BiFeO3 (space group R3c), spins ferromagnetic by LDA+U → net magnetic moment 1.00 μB/atom; vs expt.: BiFeO3 (perovskite): saturation moment per atom 0.01 μB (in a saturating field, 5 K, weak ferromagnetism of canted antiferromagnet, epitaxial film, SQUID magnetometry)
trigonal ordered Ge0.25Si0.75C (space group P3m1), at a pressure of 5 GPa by DFT (PBE) → volume 10.9 Å³/atom
Ga6P4SbAs (space group Cm) by DFT (PBEsol) → mean electron effective mass 0.09 m_e
Zr2Ge2PCl (space group P4mm) by DFT (PBE) → volume 18.4 Å³/atom
wurtzite Si0.5Ge0.5 by revTPSS → formation energy 0.03 eV/atom
monoclinic Mg (space group C2/m) by EAM (force field) → shear modulus (Hill average) 18.62 GPa, Young's modulus (Hill average) 47.87 GPa, energy relative to the P63/mmc structure -2.05 meV/atom, Poisson's ratio (Hill average) 0.285, longitudinal speed of sound in a polycrystal 5.912 km/s, transverse speed of sound in a polycrystal 3.240 km/s; vs expt.: Mg (P63/mmc): transverse speed of sound 3050 m/s (298 K, annealed); Mg (hcp, P63/mmc): shear modulus 16.5 GPa, Poisson's ratio 0.29 (polycrystal); Mg (hexagonal, P63/mmc): Young's modulus 45 GPa; Mg (phase not stated): longitudinal speed of sound 5.77 km/s (polycrystal, drawn and annealed)
tetragonal TiCrN2 (space group P4/mmm) by DFT (PBEsol) → density of states within about 0.2 eV of the Fermi level 0.395 states/eV per atom, mean Fermi velocity 4.953 10⁵ m/s, spin polarisation near the Fermi level 2.49 %, largest spin moment on one atom 2.303 μB
tetragonal AuIn (space group P4/mmm), relaxed from Cmmm by DFT (PBEsol) → energy relative to the P4/mmm structure -0.13 meV/atom, shear modulus (Hill average) 17.11 GPa, Young's modulus (Hill average) 48.64 GPa, elastic constant C11 119.8 GPa, elastic constant C12 97.77 GPa, elastic constant C13 88.03 GPa
tetragonal ordered In0.5Ga0.5Se (space group P4/mmm) by PET-MAD-S 1.6 (machine-learned potential) → shear modulus (Hill average) 23.32 GPa, Young's modulus (Hill average) 61.17 GPa, elastic constant C11 85.53 GPa, elastic constant C12 41.10 GPa, elastic constant C13 35.65 GPa, elastic constant C33 90.84 GPa
SnPbSe2 (space group R-3m), -3.6% biaxial strain in the (10-10) plane, other dimensions held by PET-MAD-S 1.6 (machine-learned potential) → lowest optical phonon at the zone centre (negative if imaginary) 50.90 cm⁻¹
orthorhombic Ba3ZrTi2O9 (space group Pmm2), [100], [010] shear strain component = +2.25% by DFT (PBE) → mean electron effective mass 0.76 m_e
WNbSe2Te2 (space group P3m1), +1.6% biaxial strain in the (0001) plane, other dimensions held by rev-vdW-DF2 → energy relative to the unstrained cell 5.820 meV/atom, mean in-plane stress, positive in tension 2.542 GPa
monoclinic ordered Ge0.5Si0.5O2 (space group C2), C2 ordering, 38% unlike pairs by DFT (PBE) → theoretical band gap 3.90 eV
monoclinic MnFe4Pt5 (space group P2/m) by r2SCAN+rVV10 (remark: not the ground state) → net magnetic moment 1.83 μB/atom
rhombohedral Zn2InSc3O8 (space group R-3m) by DFT (PBEsol) → volume 12.0 Å³/atom
trigonal CoNiCu (space group P3m1) by EAM (force field) → volume 11.3 Å³/atom
trigonal MgCd2ZnO4 (space group P3m1) by DFT (PBE) (remark: doubtful: the gap is so narrow that the bands may be inverted) → hole mass (harmonic mean over directions) 0.335 m_e
monoclinic GeSi2O6 (space group C2), -1.5% (001) biaxial strain by vdW-DF2 (remark: doubtful) → hole mass (harmonic mean over directions) 3.760 m_e
Ba2LuNbO6 (space group Fm-3m) by DFT (PBE) → lowest optical phonon at the zone centre (negative if imaginary) -65.83 cm⁻¹, mean electronic relative permittivity 4.900, long-wavelength refractive index (mean over directions) 2.214, birefringence (extraordinary less ordinary index) 0.000
monoclinic HfSiO4 (space group P21) by DFT (PBE) → formation energy -3.05 eV/atom; vs expt.: HfSiO4 (I41/amd): formation enthalpy -2050 kJ/mol (powder, 298 K, drop solution calorimetry)
YGa2AlN4 (space group P2/m), on the lattice of YSc2AlN4 by r2SCAN+rVV10 → elastic Debye temperature 480.2 K
monoclinic La2TaSbO8 (space group Cm), +1% (010) biaxial strain by DFT (PBEsol) → longest distance from O to its first shell of neighbours 2.103 Å, strain normal to the (010) plane -0.495 %
cubic Rh2P (space group Fm-3m) by vdW-DF-cx → elastic constant C44 52.07 GPa, Poisson's ratio (Hill average) 0.335, longitudinal speed of sound in a polycrystal 6.189 km/s, transverse speed of sound in a polycrystal 3.085 km/s, elastic Debye temperature 427.5 K
cubic ordered PbSe0.75S0.25 (space group Pm-3m) by DFT (PBE) → lowest optical phonon at the zone centre (negative if imaginary) -52.39 cm⁻¹